Simulation summary

SnSiGe2O8 (P2/m, monoclinic) (+1.12% shear strain between [001] and [010]) was studied in rigid-ion Morse (force field), where its wavenumber of the lowest-lying optical phonon at the Brillouin zone centre (negative if imaginary) equals -118.0 cm-1.

When unstrained Fe3RhN (Pm-3m) is measured, the saturation moment per atom is 1.66 μB (powder, saturation magnetisation). Within LDA, antiperovskite Fe3RhN (Pm-3m, cubic) (+0.5% biaxial strain in the (001) plane) is found to have a magnetic moment per atom of 1.62 μ_B/atom.

Within PET-OMat-S (machine-learned potential), K2GeBr6 (Fm-3m) is found to have a cell volume per atom of 33.5 Å3/atom.

NbCo2NiSi2 (Pmn21) was studied in PBEsol, where its ΔHf equals -0.59 eV atom⁻¹.